First-principles data

HSE06 hybrid DFT predicts that Sr₂Cd₄AlInSi₂ [C2] (at 1.5 gigapascals) has a V/N of 23.4 A^3/atom.

r2SCAN meta-GGA predicts that WO₃ [Pnma] has a V/N of 13.0 A^3/atom. When WO3 (P21/c) is measured, the volume is 13.22 Å³/atom (diffraction).

DFT (PBEsol) predicts that MgPb2Sn3Te6 [C2/m] has a V/N of 31.2 A^3/atom.

AM05 predicts that CaP₃ [C2/m] has a V/N of 19.9 A^3/atom.

DFT (PBEsol) gives Al₂CS [P-4m2] (at 4.5 gigapascals) a V/N of 14.6 A^3/atom.

EAM (force field) gives Zr₂PdAl₃ [R-3m] (-1.5% uniaxial deformation along [1-100]) (remark: doubtful: it relaxed to a cell whose proportions differ from the given one's by over 8%) a V/N of 18.3 A^3/atom.

DFT (PBEsol) predicts that CuAg₃Si₂Se₆ [P1] (at 1 gigapascals) has a V/N of 22.6 A^3/atom.

DFT (PBEsol) predicts that TaCrC [P3m1] (+0.75% biaxial strain in the (11-20) plane) has a V/N of 11.7 A^3/atom.

r2SCAN meta-GGA gives CaMgTl₂BrCl₅ [P1] (at 2 gigapascals) a V/N of 26.1 A^3/atom.

PET-OMat-S (machine-learned potential) gives CsRhSe₂ [R-3m] a V/N of 26.1 A^3/atom.

HSE06 hybrid DFT predicts that FeB [P-6m2] (biaxial ε∥ = +1.5%, (11-20) plane) has a V/N of 8.0 A^3/atom. As measured, unstrained FeB (Pnma) has a volume of 8.23 Å³/atom (300 K, diffraction).

HSE06+D3(BJ) gives PdTa₂S₄Se₂ [C2/m] a V/N of 18.9 A^3/atom.

HSE06 hybrid DFT predicts that Li2Na2HfTe4 [C222] has a V/N of 53.8 A^3/atom.

r2SCAN meta-GGA gives Li₄CuSi [P4/mmm] a V/N of 18.9 A^3/atom.

r2SCAN meta-GGA predicts that MoRu₅ [P-62m] has a V/N of 13.8 A^3/atom.

PET-MAD-S 1.6 (machine-learned potential) gives Fr2WOCl5 [I4mm] (+2% biaxial strain in the (001) plane) a V/N of 30.3 A^3/atom.